Simulation summary

We ran optB88-vdW on cubic Mn₃Si [Fm3̄m] and found that its formation enthalpy is -0.28 eV atom⁻¹. In the lab, Mn3Si (Fm-3m) shows a formation enthalpy of -110.5 kJ/mol (cubic, 298 K).
We ran vdW-DF3-opt2 on ScCl3 [R-3] and found that its formation enthalpy is -2.35 eV atom⁻¹. In the lab, ScCl3 (R-3) shows a formation enthalpy of -944.8 kJ/mol (298.15 K).
We ran LAK on monoclinic Rb₂Zn₃(SeO₃)₄ [P2₁/c] and found that its formation enthalpy is -1.40 eV atom⁻¹.
When C1b MnPtSn is calculated with MACE-MPA-0 (a learned potential that was trained on PBE), at its own relaxed structure and not DFT's, the formation enthalpy is -0.35 eV atom⁻¹.